DFT results

* graphite (carbon) [P63/mmc], sheet, thickness of 2 layers: PBE computed band gap 0.0 eV; vs observed: C (P63/mmc): band gap = 0.0 eV (film, 1 layer, electrical transport in field-effect transistors)